Calculated properties

According to PBE, FeLi2Se3 (space group Cm) (remark: doubtful: it includes the strain energy of another functional's geometry) has a formation energy of -0.60 eV/atom. At the PBEsol level, N2TaZr (space group P-6m2) (constrained to the HfZrN2 lattice) (remark: doubtful) shows a mean Fermi velocity of 4.477 10⁵ m/s. According to MACE-MPA-0 (machine-learned potential), a two-dimensional crystal of MoReS4 (in-plane ε_xx = ε_yy = +1.2%) has an energy relative to the unstrained cell of 5.397 meV/atom and a mean in-plane stress, positive in tension of 2.324 N/m. According to HSEsol, Br6GdNa3 (space group R3) (uniaxially strained by -0.75% along [0001]) has a magnetic moment of 0.70 μB/atom. According to WC, CuGaO2 (space group P3m1) has a theoretical band gap of 0.00 eV. Experiment gives CuGaO2 (phase not stated) an optical gap of 3.6 eV (direct absorption edge, at F and L points). At the r2SCAN level, Mg4O7Zn3 (space group R-3m) (uniaxially strained by +1.5% along [1-100]) shows a theoretical band gap of 2.57 eV. According to MACE-MPA-0 (machine-learned potential), Fe3Ni3O8 (space group Imm2) (remark: without LO-TO splitting) has a highest zone-center phonon of 609 cm-1. At the LDA level, EuO (space group Fm-3m) (-0.5% uniaxial strain along [111]) shows a theoretical band gap of 0.00 eV. Experiment gives unstrained EuO (Fm-3m) a band gap of 1.12 eV. At the rev-vdW-DF2 level, S3Se4Sn4Te (space group P3m1) (uniaxially strained by -3% along [0001]) shows a volume of 25.1 Å³/atom. At the PBEsol level, Fe2Ni3Ru3 (space group Pmmm) shows a density of 10.45 g/cm³, a mean distance to the nearest neighbour of 2.535 Å, a lattice constant a of 3.562 Å, a lattice constant b of 3.615 Å, a lattice constant c of 7.295 Å and a mean distance from the Ru site to its 12 nearest neighbours of 2.555 Å. According to CHGNet 0.3.0 (machine-learned potential), LiMg7 (space group P-6m2) (biaxially strained by +1% in the (0001) plane, cell otherwise fixed) (remark: without LO-TO splitting) has a highest zone-center phonon of 215 cm-1. According to HSEsol, a two-dimensional crystal of BiSbTe3 (in-plane ε_xx = ε_yy = +0.8%) (remark: doubtful) has an electron affinity of 4.52 eV. According to AM05, orthorhombic PW ((001) biaxial strain, ε = +1.5%) has a density of states within about 0.2 eV of the Fermi level of 0.427 states/eV per atom. According to PBEsol, cubic perovskite CdF3Rb (remark: doubtful) has a hole mass (harmonic mean over directions) of 0.905 m_e. According to PET-MAD-S 1.6 (machine-learned potential), AgPS2 (space group R-3) has a shear modulus (Hill average) of 12.76 GPa, a Young's modulus (Hill average) of 33.88 GPa, an elastic constant C11 of 65.22 GPa, an elastic constant C12 of 28.71 GPa, an elastic constant C13 of 27.72 GPa and an elastic constant C33 of 29.25 GPa. At the WC level, NbO4Ta (space group Cmmm) shows a density of states within about 0.2 eV of the Fermi level of 0.502 states/eV per atom. At the LDA level, Ge5Si4Sn (space group I-4m2) (remark: doubtful: the gap is so narrow that the bands may be inverted) shows a hole mass (harmonic mean over directions) of 0.139 m_e. According to PBE+D3(BJ), B2NAs (space group Amm2) has a density of 3.613 g/cm³, a mean distance to the nearest neighbour of 1.582 Å, a lattice constant a of 2.909 Å, a lattice constant b of 6.722 Å, a lattice constant c of 5.197 Å and a mean distance from the As site to its 3 nearest neighbours of 1.901 Å. According to HSE03, Ti2Si3C5 (space group P3m1) (+1.6% uniaxial strain along [1-100]) has a theoretical band gap of 1.50 eV. At the PBE+D3(BJ) level, Ga2In6S3Se5 (space group Pm) ((001) biaxial strain, ε = -0.8%) shows a lattice constant a of 6.712 Å, a lattice constant b of 3.864 Å, a lattice constant c of 16.52 Å, a density of 5.112 g/cm³, a mean distance to the nearest neighbour of 2.514 Å and a shortest distance from In to its first shell of neighbours of 2.511 Å. At the GW (G₀W₀@LDA) level, BaTiO3 (space group Amm2) shows a theoretical smallest direct gap of 4.175 eV. As measured, BaTiO3 (tetragonal, P4mm) has a smallest direct gap of 3.13 eV (single crystal, 298 K, from k^2 extrapolation, optical absorption edge). At the PBEsol level, FeLaO3 (space group R-3c) (magnetic ordering: ferromagnetic) shows a density of states within about 0.2 eV of the Fermi level of 0.542 states/eV per atom, a spin polarisation near the Fermi level of -63.09 % and a largest spin moment on one atom of 2.592 μB. Experiment gives FeLaO3 (Pnma) an ordered moment of 4.6 μB (for Fe). According to PBE, HfO6Pb2Ti (space group Pmm2) has a volume of 13.9 Å³/atom. At the LDA level, Cd2Sb2Sr (space group P-3m1) shows a formation energy of -0.50 eV/atom. At the HSE06@PBE level, WSeTe (space group P-3m1) (-1% biaxial strain in the (0001) plane) shows a theoretical smallest direct gap of 1.864 eV. At the r2SCAN level, Ta3Nb5N8 (space group P3m1) shows a density of states within about 0.4 eV of the Fermi level of 0.077 states/eV per atom. According to PBE+D3(BJ), HfSeS (space group P-3m1) (-4.5% biaxial strain in the (0001) plane) has a volume of 21.2 Å³/atom. At the optB88-vdW level, NbP (space group I41md) (+3% uniaxial strain along [001], other dimensions held) (remark: without LO-TO splitting) shows a highest zone-center phonon of 362 cm-1. In the lab, unstrained NbP (non-centrosymmetric body-centred tetragonal (NbAs type), I41md) shows a highest zone-centre phonon of 389.2 cm⁻¹ (single crystal, 300 K, polarized micro-Raman). At the r2SCAN level, CdHgSTe (space group P4/mmm) (at 4.5 GPa) shows a density of states within about 0.2 eV of the Fermi level of 0.210 states/eV per atom and a mean Fermi velocity of 8.383 10⁵ m/s. According to EAM (force field), CoFePd2 (space group P2/m) (remark: without LO-TO splitting) has a highest zone-center phonon of 259 cm-1. According to PBE0, GeO4Sn (space group F-43m) has a theoretical band gap of 4.44 eV. At the SevenNet-0 (machine-learned potential) level, Mg2Mn3AlSe8 (space group R-3m) shows a volume of 22.8 Å³/atom.